Calculated properties

| Crystal | Symmetry | System | Method | Formation enthalpy [eV/atom] | measured |
|---|---|---|---|---|---|
| NiMnTe | No. 216 | - | PBE | -0.09 | - |
| ordered CuGa0.5Al0.5S2 | No. 82 | - | HSE06 | -0.86 | - |
| Mo8O23 | P2/c | no spin | r2SCAN+rVV10 | -2.10 | Mo8O23 (P2/c): formation enthalpy -5823.8 kJ/mol (298 K) |
| ordered Mg0.5Zn0.5Ag | No. 225 | - | r²SCAN | -0.13 | - |
| CsEuNb2O7 | Pmm2 | - | r²SCAN | -2.91 | - |
| K2AgAuS2 | No. 51 | - | r²SCAN | -0.83 | - |
| NaMnBi | No. 129 | - | r²SCAN | -0.36 | - |
| AuGaO2 | No. 88 | - | r2SCAN+rVV10 | -1.06 | - |
| Gd3Ni2 | No. 116 | - | PBE | -0.21 | - |
| potassium nickel(IV) periodate | No. 149 | - | r²SCAN | -0.86 | - |
| uranous oxide | No. 36 | - | r2SCAN+U | -3.47 | UO2 (Fm-3m): formation enthalpy -3.748 eV/atom (298 K) |
| Pd5CuBi2 | No. 51 | - | r²SCAN | -0.18 | - |
| KFe2P2 | No. 139 | - | r2SCAN+rVV10 | -0.47 | - |
| Cs2ThF6 | No. 225 | - | r²SCAN | -3.70 | - |
| CsNaCdO2 | No. 12 | - | r²SCAN | -1.30 | - |
| trigonal caesium antimony chloride | No. 150 | - | PBE | -1.48 | - |